| formula | space group | case | functional | result | experiment |
|---|---|---|---|---|---|
| InGa2AlP4 | P-4m2 | -0.5% biaxial strain in the (001) plane | r²SCAN | a-axis lattice constant 3.911 angstrom; lattice constant c 11.23 angstrom; crystallographic density Dx 3.916 g/cc; mean distance to the closest neighbouring atom 2.388 angstrom; distance from phosphorus to the closest atom in its first coordination shell 2.367 angstrom; largest P–ligand distance in the first coordination shell 2.516 angstrom | - |
| ordered InP₀.₆As₀.₄ | Imm2, #44 | - | r²SCAN | a-axis lattice constant 4.239 angstrom; b lattice parameter 21.18 angstrom; lattice constant c 5.975 angstrom; crystallographic density Dx 5.058 g/cc; mean distance to the closest neighbouring atom 2.574 angstrom | - |
| VFeSb | F-43m | at 2.5 GPa | r²SCAN | a-axis lattice constant 5.725 angstrom; crystallographic density Dx 8.088 g/cc; mean distance to the closest neighbouring atom 2.479 angstrom; avg. NN distance at the Fe site (8 neighbors) 2.479 angstrom | VFeSb (F-43m) at ambient pressure: a = 5.82 Å (powder) |
| Al₂PtHf₆ | P6̄2m, #189 | under 8 GPa pressure | r²SCAN | a-axis lattice constant 7.782 angstrom; lattice constant c 3.269 angstrom; crystallographic density Dx 12.79 g/cc; mean distance to the closest neighbouring atom 2.784 angstrom; distance from platinum to the closest atom in its first coordination shell 2.661 angstrom; largest Pt–ligand distance in the first coordination shell 2.661 angstrom | Al2PtHf6 (P-62m) at ambient pressure: a = 7.905, c = 3.344 Å (polycrystal, X-ray powder diffraction) |